Calculated properties

compound; symmetry; system; measured; method; remark; result
Na3LiS4; P3m1; +1% biaxial strain in the (0001) plane; -; PBEsol; -; "unit cell dimension a 4.388 Å; c-axis lattice parameter 19.83 Å; crystal density 2.050 g/cm^3; mean nearest-neighbour distance 2.494 Å; minimum first-shell distance around Na 2.755 Å; distance from sodium to the furthest atom in its first coordination sphere 2.921 Å"
Sr2BiTaO6; I4/m; -; -; PBE; -; E_f -2.5 eV atom⁻¹
Mo₃ReS₅Se₃; P3m1; (0001) biaxial strain, ε = +0.8%; -; PBE+D3(BJ); -; volume per atom 18 Å³/atom
rutile NiF₂; P4₂/mnm; -; bulk modulus = 119 GPa; PBE; -; incompressibility 108 GPa
CdTiSb₂; P3m1; lattice fixed to that of CdZrSb₂; -; PBE; -; "mean nearest-neighbour distance 2.820 Å; Ti-site bond length averaged over the 4 nearest neighbours 2.856 Å"
Y2HfGeO7; Cm; at 2.5 GPa; -; r2SCAN; -; "unit cell dimension a 25.73 Å; length of lattice vector b 3.605 Å; c-axis lattice parameter 5.788 Å; crystal density 6.716 g/cm^3; mean nearest-neighbour distance 1.964 Å; minimum first-shell distance around Ge 1.724 Å"
La₂ScIn₉; P-3m1; (0001) biaxial strain, ε = +3%; -; SevenNet-l3i5 (machine-learned potential); -; "strain energy per atom 8.865 meV atom⁻¹; average in-plane stress (σ_xx + σ_yy)/2 (tensile > 0) 1.754 GPa"
HgMgSe₂; P6₃mc; -; -; PET-OMat-S (machine-learned potential); -; volume per atom 29 Å³/atom
Ni2AuIn3; Cmmm; -; -; r2SCAN; -; volume per atom 19 Å³/atom
InN; P-6m2; at 3 GPa; InN (P63mc) at ambient pressure: volume = 15.39 Å³/atom (diffraction); PBE; -; volume per atom 13 Å³/atom
BiSbTe3; -; sheet; -; WC; doubtful: it includes the strain energy of another functional's geometry; E_f -0.1 eV atom⁻¹
InS; -; ultrathin sheet, ΔL/L_0 = +1.6% along the in-plane direction orthogonal to a shortest lattice vector, other dimensions clamped; -; HSE06; -; computed band gap 2.4 eV
ReTcB4; C2/m; +0.75% biaxial strain in the (001) plane; -; PBEsol; -; volume per atom 9 Å³/atom
NaGaSi₂O₆; C2/c; uniaxial strain ε = +1.5% along [100]; -; PET-OMAD-S (machine-learned potential); -; "strain energy per atom 1.123 meV atom⁻¹; uniaxial stress (tension positive) 2.264 GPa"
MgC₆; P6/mmm; -; -; PBE; -; "crystal density 1.295 g/cm^3; mean nearest-neighbour distance 1.814 Å; unit cell dimension a 4.267 Å; c-axis lattice parameter 7.833 Å; Mg-site bond length averaged over the 18 nearest neighbours 4.200 Å"
Sc3Al2N5; I4/mmm; -; -; PBEsol; -; "crystal density 4.225 g/cm^3; mean nearest-neighbour distance 2.042 Å; unit cell dimension a 3.091 Å; c-axis lattice parameter 21.29 Å; Al-site bond length averaged over the 6 nearest neighbours 2.120 Å"
InSbSe₂Te; R3m; (0001) in-plane biaxial strain of +2%, no out-of-plane cell relaxation; -; MACE-MPA-0+D3(BJ) (machine-learned potential); without LO-TO splitting; highest optical phonon frequency at Γ 191 1/cm
CuPt-ordered Ga₂PAs; -; -; -; PET-OMAD-S+D3(BJ) (machine-learned potential); -; E_f -0.3 eV atom⁻¹
rock-salt GeS; -; -; GeS (orthorhombic, Pnma): formation enthalpy = -69 kJ/mol, or -0.358 eV/atom; LDA; -; E_f -0.4 eV atom⁻¹
W₂S₃Se; -; ultrathin sheet, +3% uniaxial strain along the shortest lattice vector; -; PBE; doubtful; ionization energy 5.3 eV
ε-InSe; P-6m2; -; band gap = 1.31 eV (4 K, near-band-edge photoluminescence peak); GW (G₀W₀@PBE); -; computed band gap 0.9 eV
Hf₃ZrS₅Se₃; Cm; (100) biaxial strain, ε = +1%; -; r2SCAN+D3(BJ); -; "harmonic average of the effective mass of holes over crystal directions 0.443 m₀; strain energy per atom 2.301 meV atom⁻¹; average in-plane stress (σ_xx + σ_yy)/2 (tensile > 0) 1.550 GPa"
layered LiCoO₂; R-3m; -; highest zone-centre phonon = 595 cm⁻¹ (rhombohedral layered, Raman spectroscopy); PET-MAD-S 1.6 (machine-learned potential); without LO-TO splitting; highest optical phonon frequency at Γ 601 1/cm
Co₂NiSi₆; Immm; at 8 GPa; -; PBEsol; -; "unit cell dimension a 3.726 Å; length of lattice vector b 5.272 Å; c-axis lattice parameter 11.17 Å; crystal density 5.223 g/cm^3; mean nearest-neighbour distance 2.274 Å; minimum first-shell distance around Si 2.268 Å"
RbPtCrF₇; Cmcm; -; -; r2SCAN; -; magnetization M 0.4 μB per atom
SnZn₃O₄; Cm; -; -; PBEsol; -; volume per atom 13 Å³/atom
LiScVS₄; P2/m; -; -; SevenNet-l3i5 (machine-learned potential); -; E_f -1.3 eV atom⁻¹
GeHf2O6; C222; at 1 GPa; -; PBEsol; -; volume per atom 21 Å³/atom
InGaPSb; R3m; at 3 GPa; -; PBEsol; -; volume per atom 26 Å³/atom
Ge₂InGaTe₅; P3m1; at 3 GPa; -; r2SCAN; -; Fermi-level density of states 0.297 states/eV per atom
Ba₂TiSnO₆; P4mm; -; -; PBEsol; -; "unit cell dimension a 5.717 Å; c-axis lattice parameter 4.135 Å; crystal density 6.601 g/cm^3; mean nearest-neighbour distance 2.136 Å; minimum first-shell distance around O 1.819 Å; distance from oxygen to the furthest atom in its first coordination sphere 2.078 Å"
LiAg2Al; P4/mmm; -; -; BLYP; -; incompressibility 59 GPa